DFT results

Heusler Zn2AgAu was studied in PBEsol, where its mean density of states in a window of roughly ±0.2 eV centred on EF equals 0.235 states/eV per atom, its avg. Fermi velocity vF equals 14.30 10⁵ m/s, its isotropic shear modulus μ (Hill approximation) equals 26.48 GPa, its polycrystalline Young's modulus (Hill) equals 74.40 GPa, its stiffness matrix element C11 equals 137.5 GPa and its stiffness matrix element C12 equals 126.6 GPa. Within PBE+D3, α-LiFeO2-type lithium indium oxide (under biaxial strain of +1% in the (001) plane) (remark: doubtful) is found to have a hole effective mass mh* harmonically averaged over directions of 1.391 m_0. trigonal barium digermanide (space group P-3m1) was studied in r2SCAN+D3(BJ), where its volume equals 27 Å3/atom. When BaGe2 (I41/amd) is measured, the volume is 27.76 Å³/atom (diffraction). Within PBEsol, trigonal ordered Mg0.5Zn0.5Se (space group P3m1) is found to have a min. optical phonon freq. at Γ (imag. as negative) of 49.43 cm⁻¹, an ε∞ (isotropic average) of 5.985, an average κL at 300 K of 10.98 W/mK, a lattice thermal conductivity perpendicular to the c axis at 300 K of 11.55 W/mK, a c-axis component of the lattice thermal conductivity tensor at 300 K of 9.856 W/mK and a directionally averaged lattice thermal conductivity at 300 K without isotope scattering of 11.56 W/mK. cubic aluminum arsenide (at 1 GPa) was studied in PET-OMat-S (machine-learned potential), where its volume equals 23 Å3/atom. In experiments on AlAs (F-43m) at ambient pressure, the volume is 22.67 Å³/atom (diffraction). Within PBEsol, tetragonal AlIn2PSb2 (space group I-4m2) (remark: doubtful: the gap is so narrow that the bands may be inverted) is found to have an effective mass of electrons of 0.02 m_0. antifluorite magnesium germanide (space group Fm-3m) was studied in PBEsol, where its vL (polycrystal) equals 5.923 km s⁻¹, its speed of sound (shear waves, polycrystal) equals 3.699 km s⁻¹ and its Debye temperature (elastic) equals 436.5 K. Experiment gives Mg2Ge (Fm-3m) a Debye temperature of 492 K (single crystal, from elastic constants). trigonal AlGa2N3 (space group P3m1) (under biaxial strain of +1% in the (0001) plane) was studied in MACE-MPA-0+D3(BJ) (machine-learned potential), where its elastic strain energy equals 2.831 meV/atom and its mean in-plane stress (negative in compression) equals 4.018 GPa.